Calculated properties

Within PBE, CuFe5N2Pd2 (#139) is found to have a density of 8.384 g/cc, a mean distance to the closest neighbouring atom of 2.089 Å, a cell length a of 5.441 Å, a unit-cell edge length c of 7.809 Å, an average distance from Cu to its 2 nearest neighbors of 1.981 Å and an average distance from Fe to its 2 nearest neighbors of 1.924 Å.
Within HSE06@PBE, the (110) surface of SnSeS (Imma) (8.1 Å film) is found to have an E_vac − E_CBM of 5.01 eV.
Within r2SCAN, α-germanium is found to have a volume of 22.8 Å^3/atom. When Ge (Fd-3m) is measured, the volume is 22.64 Å³/atom (298 K, diffraction).
P on the S site (P_S) in Pt2SSe3 (#156) (on 1 of 4 sublattice sites) was studied in PBE+D3(BJ), where its mean density of states in a window of roughly ±0.4 eV centred on E_F equals 0.226 states/eV per atom.
Within PBEsol, AgCu4Rh3 (#156) is found to have a cell length a of 2.654 Å and a unit-cell edge length c of 17.06 Å.
A 2D sheet of HfS6SnZr was studied in PBEsol, where its E_vac − E_CBM equals 5.89 eV.
Ni2PdPtSi4 (#6) was studied in r2SCAN, where its mean density of states in a window of roughly ±0.4 eV centred on E_F equals 0.302 states/eV per atom.
IrRe3(100) (#139) (slab thickness = 7.7 Å) was studied in PBE (remark: doubtful: it includes the strain energy of another functional's geometry), where its surface energy equals 3.71 J m-2.
Within LDA, a 2D sheet of GaInO2 (#156) (3-layer-thick film) is found to have a mean density of states in a window of roughly ±0.2 eV centred on E_F of 0.125 states/eV per atom.
The (11-20) surface of GaAlO3 (R-3) (7.4 Å film) was studied in PBE, where its surface energy equals 1.52 J m-2.
A neutral native Hf interstitial (Hf_i) in CuFeHf2O6 (#146) (relative to the pure elements, supercell of 40 atoms) was studied in r2SCAN (remark: doubtful: it includes the strain energy of another functional's geometry), where its defect formation energy equals -4.12 eV.
Within PBEsol, FeMnPdSi(110) (#216) (slab thickness = 4.1 Å) is found to have a surface energy of 1.81 J m-2.
Within PBEsol, a neutral missing Mg atom (v_Mg) (site 1 of 2) in Ag3In3Mg2 (#187) (24-atom simulation cell) (remark: doubtful) is found to have a mean density of states in a window of roughly ±0.4 eV centred on E_F of 0.335 states/eV per atom.
A neutral missing As atom (v_As) (6-fold site) in As2S3 (diarsenic trisulfide) (#12) (30-atom supercell, As-rich conditions) was studied in PBE+D3(BJ), where its defect formation energy equals 2.31 eV.
Within PBEsol, Ca on the Sc site (Ca_Sc) in Al3O6Sc (#146) (on 1 of 4 sublattice sites) is found to have a total magnetization of the cell of 0.998 μ_B and a largest atomic spin magnetic moment of 0.115 μ_B.
HgK2O2 (#139) was studied in LDA (remark: doubtful: it includes the strain energy of another functional's geometry), where its formation energy from the elements equals -1.29 eV/atom.
Se on the O site (Se_O) (site 1 of 8) in MgO2Zn (#8) (on 1 of 16 sublattice sites) was studied in PBE, where its cell length a equals 22.01 Å, its cell length b equals 3.349 Å, its unit-cell edge length c equals 5.787 Å, its doped-site bond distance d_avg, averaged over the 4 nearest neighbours equals 2.398 Å and its relative change in volume per atom equals 4.924 %.
Within PBE, Al2As4In3P(010) (#8) (slab thickness = 6.3 Å) is found to have a mean distance to the closest neighbouring atom of 2.495 Å, a film thickness t from the outermost nuclear positions of 4.855 Å and a min. internuclear distance of 2.340 Å.
In on the Ti site (In_Ti) in Se4SnTi (#164) (on 1 of 4 sublattice sites) was studied in PBE+D3(BJ), where its cell length a equals 3.752 Å, its unit-cell edge length c equals 11.62 Å, its doped-site bond distance d_avg, averaged over the 6 nearest neighbours equals 2.741 Å and its relative change in volume per atom equals 1.840 %.
Within LDA, a slab model of the (0001) surface of Ag (elemental silver) (~14 Å thick) is found to have a calculated energy gap of 0.00 eV.
A 2D sheet of BN (boron nitride) (#187) (4-layer-thick film) was studied in r2SCAN (remark: doubtful), where its ionization potential equals 6.11 eV.
O4RuW(001) (#113) (slab thickness = 17.0 Å) was studied in PBEsol, where its surface energy equals 1.92 J m-2.
Within PBE+D3(BJ), a 2D sheet of Se3TeTiZr (#6) (1 layer thick) (remark: doubtful) is found to have a mean density of states in a window of roughly ±0.2 eV centred on E_F of 0.250 states/eV per atom.
Within PBEsol, MoSi4W(110) (#74) (slab thickness = 5.9 Å) is found to have a mean density of states in a window of roughly ±0.2 eV centred on E_F of 0.455 states/eV per atom.
Within PBEsol, As2Ni2Sr (#139) is found to have a volume of 17.2 Å^3/atom.
F2LaN2V (#74) was studied in PBEsol, where its average electron effective mass equals 1.74 m_0.
Cu2NiO4 (#74) was studied in CHGNet 0.3.0 (machine-learned potential) (remark: doubtful: it relaxed to a cell whose proportions differ from the given one's by over 8%), where its volume equals 10.1 Å^3/atom.
Within r2SCAN, a (110)-oriented surface of Li2SiO3 (dilithium metasilicate) (#36) (slab thickness = 4.6 Å) is found to have an E_vac − E_CBM of 2.07 eV.
GeSi3 (#160) was studied in HSE06, where its calculated energy gap equals 1.11 eV.
HfTaSi (Amm2) was studied in WC (remark: doubtful: the average over energy may be far from the value at the Fermi level itself, and can even change the other way), where its mean density of states in a window of roughly ±0.4 eV centred on E_F equals 0.649 states/eV per atom.
Within PBEsol, neutral Ir on the Te site (Ir_Te) (site 2 of 2) in Ir3Se4Te4 (#2) (relative to the pure elements, supercell of 33 atoms) is found to have a defect formation energy of 2.42 eV.
Within r2SCAN, B on the C site (B_C) in CGeHfW (#160) (on 1 of 7 sublattice sites) is found to have a substitution energy of 0.07 eV.